DFT results

| Compound | Symmetry | System | Theory | Result | measured |
|---|---|---|---|---|---|
| double perovskite Ca2NiWO6 | - | - | r2SCAN meta-GGA | largest local magnetic moment (spin contribution) 1.690 Bohr magnetons | ordered moment = 1.94 μB (for Ni, 10 K, neutron powder diffraction) |
| VCuI2F | P2/m | - | DFT (PBEsol) | largest local magnetic moment (spin contribution) 1.909 Bohr magnetons | - |
| rhombohedral nickel phosphorus triselenide | R3, rhombohedral | +1.5% biaxial strain in the (0001) plane, other dimensions held | rev-vdW-DF2 | largest local magnetic moment (spin contribution) 0.902 Bohr magnetons; E(ε) − E(0) 4.280 meV per atom; ⟨σ∥⟩ (tension positive) 2.210 GPa | - |
| Ru3Co | P-6m2 | +1% biaxial strain in the (0001) plane | DFT (PBEsol) | largest local magnetic moment (spin contribution) 0.000 Bohr magnetons; E(ε) − E(0) 6.791 meV per atom | - |
| monoclinic vanadium(II) chloride | C2/m, monoclinic | +1.5% biaxial strain in the (001) plane | optB88-vdW | largest local magnetic moment (spin contribution) 2.543 Bohr magnetons | - |
| HfNbZrTiO8 | I-4 | +1.2% biaxial strain in the (001) plane | DFT (PBE) | largest local magnetic moment (spin contribution) 0.411 Bohr magnetons; ⟨σ∥⟩ (tension positive) 5.203 GPa | - |
| hexagonal Zn4FeGaO7 (zinc iron gallium oxide) | P63/mmc, hexagonal | - | r2SCAN meta-GGA | largest local magnetic moment (spin contribution) 4.170 Bohr magnetons | - |
| monoclinic Cd2Mn3O8 (cadmium manganese oxide) | C2/m, monoclinic | +1.5% biaxial strain in the (010) plane | PBEsol+U | largest local magnetic moment (spin contribution) 2.958 Bohr magnetons | - |